Computed values

At the r²SCAN level, chalcopyrite AgAlS₂ shows an atomic volume of 21.2 Å3/atom. In the lab, AgAlS2 (I-42d) shows a volume of 20.80 Å³/atom (diffraction).
According to BEEF-vdW, 2H-YCuO₂ [P6₃/mmc, hexagonal] has a total magnetic moment per atom of 0.00 μ_B/atom.
According to PBEsol, AlN: AlN with 2 C and 1 H added, structure 8d7bd6 has a net change in energy since the start of 0.30 eV.
According to r²SCAN, Zr₅Te₄ [I4/m, tetragonal] has an atomic volume of 25.4 Å3/atom. Experiment gives it a volume of 24.74 Å³/atom (293 K, diffraction).
At the r²SCAN, with faces that a learned potential relaxed and DFT didn't level, Mo₂Ga₂C [P6₃/mmc, hexagonal] shows a formation energy of a 5 nm nanoparticle from MLIP-relaxed slabs (no DFT relaxation) of 0.091 eV/atom.
According to r²SCAN+rVV10, B2 VMn has a largest local moment of 2.50 μB, a magnetisation μ0M of 0.09 T and a Fermi-level spin polarization magnitude of 10 %.
According to GGA-PBE, Ba₂Pt [Fm-3m, cubic] has a density ρ of 6.81 g/cm3, a decomposition energy ΔEd (compound minus competing phases) of 4 meV atom⁻¹, a cohesive energy of the solid of 3.71 eV/atom and an electronic DOS g(EF) of 0.58 per eV per atom.
At the HSE06+D3 level, h-BN shows a calculated direct gap Eg^dir of 6.09 eV, a density ρ of 2.33 g/cm3 and a decomposition energy ΔEd (compound minus competing phases) of 29 meV atom⁻¹. As measured, BN (P63/mmc) has a density of 2.2 g/cm³ (hexagonal). As measured, BN (hexagonal (layered), P63/mmc) has a smallest direct gap of 6.42 eV (film, 300 K, photocurrent excitation spectroscopy).